Calculated properties

CuLaSi (P6₃/mmc, #194); MACE-MPA-0 (machine-learned potential); cell volume per atom 21.7 Å3/atom; vs expt.: volume = 21.41 Å³/atom (diffraction)
alpha-P₄S₅; r2SCAN+D3(BJ); cell volume per atom 23.7 Å3/atom; vs expt.: P4S5 (P21/m): volume = 23.20 Å³/atom (diffraction)
LuIr (P63/mmc), -2.4% uniaxial strain along [0001]; hybrid DFT (HSE06); cell volume per atom 21.5 Å3/atom; vs expt.: unstrained LuIr (Pm-3m): volume = 18.50 Å³/atom (diffraction)
GeO₄Zr (Cmmm, #65); mBEEF; cell volume per atom 11.1 Å3/atom; vs expt.: GeO4Zr (I41/a): volume = 10.41 Å³/atom (diffraction)